DFT results

Compound; Space group; Theory; Calculated bandgap energy [eV]; experiment
Ce4H(NH2)3N4; P1; DFT-PBEsol; 1.3; -
cubic antiperovskite Ba₃SbN; Pm3̄m; DFT-PBE; 0.0; -
Cs₃Bi₂Cl₉; R3m; DFT-HSE06; 4.1; Cs3Bi2Cl9 (Pnma): optical gap 3.02 eV (UV-vis absorption)
KCuO₂; Cmcm; DFT-HSE06; 3.0; -
LuOI; P4/nmm; DFT-HSE06; 4.2; -
ZrBi; Cmcm; DFT-r2SCAN; 0.0; -
Zr2Ga3Te; Cmcm; r2SCAN+rVV10; 0.0; -
LiAc₂Ir₃; R3̄m; DFT-PBE; 0.0; -